Calculated properties

| crystal | space group | system | method | theoretical E_g^dir [eV] | measured |
|---|---|---|---|---|---|
| m-hafnia(100) slab | - | 5.0 Å film | r2SCAN | 4.211 | bulk HfO2 (monoclinic, P21/c): smallest direct gap = 5.61 eV (powder, 300 K, diffuse reflectance) |
| Al4PAsSb2(11-20) slab | P3m1 | 10.3 Å film | HISS | 2.029 | - |
| OsRbCsO4(100) slab | I-4 | 13.2 Å film | mBEEF | 1.167 | - |
| NiAs-type barium oxide | P63/mmc | - | HISS | 4.467 | BaO (NaCl type, Fm-3m): smallest direct gap = 3.98 eV (single crystal, 2 K, direct gap at X point) |
| Al2CuAgSe4(100) slab | I-42m | 5.6 Å film | HISS+SOC | 1.976 | - |
| Ruddlesden-Popper strontium orthotitanate(001) slab | I4/mmm | 12.5 Å film | TPSS | 2.251 | - |
| ScWN3 | P21/m | - | r2SCAN | 2.010 | - |
| Cd5STe4 | I-4m2 | - | HSE12s | 1.487 | - |